Calculated properties

GGA-PBE predicts that orthorhombic Li2SnS3 (Cmc2_1) has an energy of formation of -0.91 eV per atom. r²SCAN predicts that NpIr2Sn2 (P4/nmm) has an energy of formation of -0.45 eV per atom. GGA-PBE gives orthorhombic perovskite BaHfS3 an energy of formation of -1.86 eV per atom. r2SCAN+rVV10 gives CuHgSI (Pna21) an energy of formation of -0.27 eV per atom. r2SCAN+rVV10 predicts that hexagonal LaI3 (P6_3/m) has an energy of formation of -1.76 eV per atom. Experimentally, LaI3 (Cmcm) has a formation enthalpy of -160 kcal/mol (298 K). optB86b-vdW predicts that orthorhombic ThNTe2 (Cmcm) has an energy of formation of -1.12 eV per atom. r²SCAN predicts that tetragonal BaZnSbF (P4/nmm) has an energy of formation of -2.01 eV per atom. GGA-PBE predicts that SmRhSe3 (Pnma) has an energy of formation of -1.14 eV per atom. r²SCAN predicts that hexagonal K2GeF6 (P6_3mc) has an energy of formation of -3.00 eV per atom. Experiment gives K2GeF6 (P-3m1) a formation enthalpy of -2603 kJ/mol (at 298 K, by solution calorimetry). GGA-PBE predicts that cubic Lu4Ir7Ge6 (Im-3m) has an energy of formation of -0.84 eV per atom. GGA-PBE gives MgCr(BO3)2 (R-3) an energy of formation of -2.29 eV per atom. r²SCAN predicts that rhombohedral Li4Ni3GaGe2 (R3m) has an energy of formation of -0.35 eV per atom.